Computed values

HSE predicts that cubic strontium aluminum niobate (Sr2AlNbO6) (Fm-3m) has a computed band gap of 4.5 eV.
an optimally tuned hybrid with spin-orbit coupling gives monoclinic SrSiN2 (P21/c) a computed band gap of 4.7 eV. In the lab, it shows a band gap of 4.2 eV (powder, diffuse reflectance).
r²SCAN gives Gd12TaNb3O28 (C2/m) a computed band gap of 3.1 eV.
HSE predicts that monoclinic HgGa4As4S (Cm) has a computed band gap of 1.1 eV.
DD-r2SCANH with spin-orbit coupling predicts that tetragonal ordered Mg0.5Zn0.5SiP2 (I-4) has a computed band gap of 2.2 eV.
HSE predicts that triclinic Bi3FeNb12O36 (P1) has a computed band gap of 3.2 eV.
DD-r2SCANH with spin-orbit coupling predicts that hexagonal silver aluminate (AgAlO2) (P63/mmc) has a computed band gap of 3.4 eV. In the lab, AgAlO2 (Pna21) shows an optical gap of 2.8 eV (give or take 0.1, at an unstated temperature, by diffuse reflectance, on a powder).
HSE gives monoclinic Sr12Lu23BiO48 (Cm) a computed band gap of 3.9 eV.
r2SCANh gives Ag24(NO4)(PO4)7 (I23) a computed band gap of 1.4 eV.
r2SCAN+rVV10 gives tetragonal Sc3ZrO (P4/mmm) a computed band gap of 0.0 eV.
HSE predicts that triclinic CuPt3(SO4)4 (P-1) has a computed band gap of 2.4 eV.
HSE gives trigonal Mg2CdTeSe2 (P3m1) a computed band gap of 1.8 eV.
r²SCAN gives tetragonal Ta2Nb6W (I4/mmm) a computed band gap of 0.0 eV.
r²SCAN predicts that Lu2ScNi9 (R3m) has a computed band gap of 0.0 eV.
HSE06 with spin-orbit coupling gives cubic ordered Hg0.25Cd0.75S (P-43m) a computed band gap of 1.6 eV.
HSE predicts that orthorhombic CuAlTeS (I212121) has a computed band gap of 1.9 eV.
r2SCAN+rVV10 gives tetragonal ordered Hg0.5Zn0.5GeAs2 (I-4) a computed band gap of 0.1 eV.
r2SCANh predicts that tetragonal Ag2CuPS4 (I-4) has a computed band gap of 2.2 eV.
r2SCAN+rVV10 gives In5Se8 (F-43m) a computed band gap of 0.0 eV.
HSE gives orthorhombic ordered ZnTe0.75S0.25 (Pmm2) a computed band gap of 1.9 eV.
DD-r2SCANH with spin-orbit coupling predicts that cubic Cs2RbYBr6 (Fm-3m) has a computed band gap of 7.1 eV.
HSE predicts that TlBa16Cu31O32 (C2/m) has a computed band gap of 2.4 eV.
GW (G₀W₀@r2SCAN) predicts that monoclinic silica (SiO2) (Cm) (start: r²SCAN) has a computed band gap of 9.8 eV. In the lab, SiO2 (amorphous, fused silica) shows a band gap of 9.0 eV (298 K).
r²SCAN predicts that tetragonal ErCu8Al4 (I4/mmm) (remark: 4f levels left out) has a computed band gap of 0.0 eV.